Computed values

With PBEsol, we obtain for hexagonal GaTaC₂ in P6₃mc, no. 186 an effective mass of electrons of 0.58 m_e.
Calculations on orthorhombic SnGeO₄ in Cmmm, no. 65 (uniaxial strain ∥ [001]: -1.5%) with PET-MAD-S 1.6 (machine-learned potential) yield an average volume per atom of 10.6 Å³ per atom.
Calculations on trigonal Zr₂MoN₃ in P3̄m1, no. 164 (lattice parameters set to Ti₂MoN₃ values) with PBE yield a density of states within about 0.2 eV of the Fermi energy of 0.369 states/eV per atom.
With PBE, we obtain for stannite Cu₂HgSiTe₄ in I4̄2m, no. 121 an average volume per atom of 28.9 Å³ per atom.
Calculations on trigonal CdZn₅O₆ in P3m1, no. 156 with PBEsol yield an average volume per atom of 12.4 Å³ per atom.
With PBEsol, we obtain for trigonal Ta₂NbCN₂ in P3m1, no. 156 a density of states within about 0.2 eV of the Fermi energy of 0.400 states/eV per atom, a direction-averaged ωp of 3.966 eV, an intraband plasma frequency ωp (E ∥ ab) of 4.746 eV, an unscreened plasma frequency along c of 1.468 eV, a direction-averaged ρλ of 13.70 10⁻¹⁶ Ω m² and a ρλ figure of merit for basal-plane transport of 9.644 10⁻¹⁶ Ω m².
Calculations on monoclinic WMo₃O₁₂ in Pm, no. 6 (under biaxial strain of +4.5% in the (001) plane) with rev-vdW-DF2 yield a theoretical Eg (direct) of 2.625 eV.
With r2SCAN+D3(BJ), we obtain for demicheleite-(I) (bismuth sulfoiodide) (uniaxial strain ∥ [100]: -1.5%) a harmonic mean of the directional hole effective masses of 1.379 m_e, a total energy per atom referenced to zero strain of 0.683 meV/atom and a σ_uniaxial (tensile > 0) of -0.454 GPa.
With r²SCAN, we obtain for cubic SrNbO₃ a bulk elastic modulus of 190 GPa.
With SevenNet-l3i5 (machine-learned potential), we obtain for cubic MnNi₂Si in Fm3̄m, no. 225 (remark: without LO-TO splitting) a maximum zone-center phonon frequency (no LO-TO splitting) of 234 cm⁻¹.
With PET-OMat-S (machine-learned potential), we obtain for Pb3ZrTi2O9 in Pmm2 an average volume per atom of 14.3 Å³ per atom.
Calculations on cubic Ba₂AgSb in Fm3̄m, no. 225 ((001) in-plane biaxial strain of +3%, no out-of-plane cell relaxation) with SevenNet-l3i5 (machine-learned potential) yield a frequency of the lowest Γ-point optical mode (negative values denote imaginary frequencies) of 48.08 cm⁻¹.
Calculations on trigonal NiPtTe₂ in P3̄m1, no. 164 with PET-OMat-S (machine-learned potential) yield a frequency of the lowest Γ-point optical mode (negative values denote imaginary frequencies) of 52.17 cm⁻¹.
With PET-MAD-S 1.6 (machine-learned potential), we obtain for rhombohedral germanium telluride (under biaxial strain of +1.6% in the (0001) plane) an average volume per atom of 28.2 Å³ per atom. Measurements on unstrained GeTe (Fm-3m) find a volume of 26.81 Å³/atom (diffraction).
Calculations on NbMn in R-3m (+1.5% shear strain between [1-100] and [0001]) with LDA yield a density of states within about 0.2 eV of the Fermi energy of 0.951 states/eV per atom, a mean Fermi speed of 4.712 10⁵ m/s, a total energy per atom referenced to zero strain of 0.141 meV/atom and a tangential stress of 0.244 GPa.
Calculations on rhombohedral HfSi₄C₅ in R3m, no. 160 with PBEsol yield an average volume per atom of 11.3 Å³ per atom.